First-principles data

At the PET-OMAD-S (machine-learned potential) level, FeNiB2 in Pmn21 ((001) in-plane biaxial strain of +1%) shows a strain-induced change in total energy of 2.226 meV per atom and a mean in-plane stress (negative in compression) of 4.563 GPa.
According to r²SCAN, Au2BiScO4 in P-3m1 ((0001) in-plane biaxial strain of -0.75%) (remark: doubtful) has a c of 12.53 Å.
According to PET-OMat-S (machine-learned potential), Ru4Pb3Si in R3 has an enthalpy of formation of 0.36 eV/atom.
According to PBEsol, MgHf2O5 in Cmcm ((010) in-plane biaxial strain of -1%) has a lattice constant a of 3.896 Å, a lattice parameter b of 10.34 Å, a c of 10.26 Å, a crystal density of 7.418 g/cm³, a mean nearest-neighbor separation of 2.005 Å and a shortest Hf–neighbor distance in the first coordination shell of 1.968 Å.
At the PBEsol level, alpha-tungstia in P4/ncc ((001) in-plane biaxial strain of +3.6%) shows a cell volume per atom of 14.3 Å3/atom. When unstrained WO3 (P4/ncc) is measured, the volume is 13.74 Å³/atom (diffraction).
According to CHGNet 0.3.0 (machine-learned potential), vacancy-ordered double perovskite Cs2SnCl6 in Fm-3m has a cell volume per atom of 35.1 Å3/atom. Measurements on Cs2SnCl6 (Fm-3m) find a volume of 30.77 Å³/atom (diffraction).
According to PET-MAD-S 1.6 (machine-learned potential), S in P3121 (remark: doubtful: it relaxed to a cell whose proportions differ from the given one's by over 8%) has an elastic stiffness constant C44 of 4.04 GPa and a Poisson's ratio from the Hill-averaged bulk and shear moduli of 0.297. Experimentally, S (amorphous, glassy) has a Poisson's ratio of 0.379 (273 K).
At the PBE+U level, TiGeO4 in Cmmm shows a cell volume per atom of 10.3 Å3/atom.